{"compound": "monoclinic SnSiGe₄C₆", "space_group": "Cm, No. 8", "method": "GFN1-xTB (tight binding)", "atomic volume [Å³ per atom]": 12.3}
{"compound": "trigonal TiO₂ (titanium dioxide)", "space_group": "P3₁21, No. 152", "method": "DFT-PBEsol", "atomic volume [Å³ per atom]": 19.7, "experiment": "TiO2 (P42/mnm): volume 10.38 Å³/atom (diffraction)"}
{"compound": "Hf2Co3GeSi3", "space_group": "Amm2", "method": "DFT-PBE", "atomic volume [Å³ per atom]": 14.2}
{"compound": "tetragonal Ni₅FeCoMn", "space_group": "P4/mmm, No. 123", "method": "DFT-PBEsol", "atomic volume [Å³ per atom]": 10.7}
{"compound": "tetragonal CuBiSeO", "space_group": "P4/nmm, No. 129", "method": "PET-OMat-S (machine-learned potential)", "atomic volume [Å³ per atom]": 17.7}
{"compound": "monoclinic In₂Ag₃Ni", "space_group": "Pm, No. 6", "method": "DFT-PBEsol", "atomic volume [Å³ per atom]": 17.0}
{"compound": "Ni2SiGe", "space_group": "Pmc21", "method": "DFT-PBEsol", "atomic volume [Å³ per atom]": 12.5}
{"compound": "cubic W₃Ag", "space_group": "Fm3̄m, No. 225", "method": "vdW-DF-cx", "atomic volume [Å³ per atom]": 16.1}
{"compound": "tetragonal Ti₂PbBaO₆", "space_group": "I4mm, No. 107", "method": "DFT-PBE", "atomic volume [Å³ per atom]": 14.1}
{"compound": "tetragonal HfGeO₄ (hafnium germanate)", "space_group": "I4̄m2, No. 119", "method": "DFT-PBE", "atomic volume [Å³ per atom]": 12.6, "experiment": "HfGeO4 (I41/a): volume 10.34 Å³/atom (diffraction)"}
{"compound": "NiPt", "space_group": "P-6m2", "method": "PET-OMat-S (machine-learned potential)", "atomic volume [Å³ per atom]": 13.5}
{"compound": "monoclinic AlNbO4", "space_group": "C2/m", "method": "DFT-PBE", "atomic volume [Å³ per atom]": 12.1}
{"compound": "orthorhombic AuPd₃Ca₂Si₄", "space_group": "C222, No. 21", "method": "DFT-PBE", "atomic volume [Å³ per atom]": 18.1}
{"compound": "B1 aluminum nitride", "method": "DFT-PBEsol", "atomic volume [Å³ per atom]": 8.3, "experiment": "AlN (P63mc): volume 10.43 Å³/atom (diffraction)"}
{"compound": "monoclinic ordered In₀.₅Al₀.₁₂₅Ga₀.₃₇₅P₀.₇₅As₀.₂₅", "space_group": "Pm, No. 6", "method": "DFT-PBE", "atomic volume [Å³ per atom]": 24.3}
{"compound": "L12 AuPd₃", "space_group": "Pm3̄m, No. 221", "method": "DFT-r2SCAN", "atomic volume [Å³ per atom]": 15.5}